Computed values

Experimentally, unstrained MgSe (zincblende, F-43m) has a band gap of 4.0 eV.
Q: What does HSE12 give for MgSe [R3m] (+1.6% uniaxial strain along [1-100], other dimensions held)?
A: The calculated minimum direct band gap is 3.853 eV.

In experiments on unstrained AlAs (F-43m), the volume is 22.67 Å³/atom (diffraction).
Task: estimate the DFT (r2SCAN) result for aluminum arsenide (-0.75% biaxial strain parallel to (001)).
Answer: atomic volume 22.7 Å3/atom

Q: What does hybrid DFT (HSE06) give for TiW3B4 [Pmm2]?
A: The calculated E_gap is 0.00 eV.

Task: estimate the DFT-PBEsol result for K2Na2ZrSe4 [C2/m].
Answer: S-wave velocity of the polycrystalline material 1.707 km/s and elastic-constant Debye temperature T_D 185.1 K

Q: What does DFT-PBEsol give for tetragonal Ga₅PSb₄ [I4̄]?
A: The S-wave velocity of the polycrystalline material is 2.532 km/s and the elastic-constant Debye temperature T_D is 280.4 K.

Task: estimate the SevenNet-0 (machine-learned potential) result for orthorhombic CaGa₂SiP₂N₂ [Fmm2].
Answer: bulk modulus K 77 GPa

Q: What does HSE06+D3(BJ) give for triclinic BiSbP₂S₂ [P1]?
A: The calculated E_gap is 1.28 eV.

Q: What does DFT-PBEsol give for triclinic calcium pyroantimonate [P1̄] (remark: without LO-TO splitting)?
A: The highest-frequency Γ mode without LO–TO splitting is 766 cm^-1.

Task: estimate the DFT-PBEsol result for tetragonal EuAgTeF [P4/nmm].
Answer: bulk modulus K 56 GPa

Task: estimate the hybrid DFT (HSE06) result for tetragonal Fr₂SnCl₄ [I4/mmm].
Answer: calculated E_gap 2.25 eV

Task: estimate the mBEEF result for tetragonal Al₅P₂AsN₂ [I4̄m2].
Answer: m_h* (harmonic average over directions) 0.475 m_0

Q: What does r2SCAN+SOC give for In3Ga3Sb2P4 [Cm] (remark: doubtful: it includes the strain energy of another functional's geometry)?
A: The ΔH_f is -0.30 eV atom⁻¹.